Computed values

HSE06 run on Sc2Rh3Sn2 (space group Cm) finished: calculated E_gap = 0.00 eV
rev-vdW-DF2 run on Pb4SSe4Sn(110) slab (space group C2/m, monoclinic), 8.1 Å film finished: calculated E_gap = 1.00 eV
HSE06 run on Ti-Co-Ni-Al compound TiCoNi4Al4 (space group Cm, monoclinic) finished: calculated E_gap = 0.00 eV
r2SCAN run on molybdenum telluride (MoTe2) (space group P6_3mc, hexagonal) finished: calculated E_gap = 0.97 eV; vs expt.: MoTe2 (2H hexagonal, P63/mmc): band gap 0.83 eV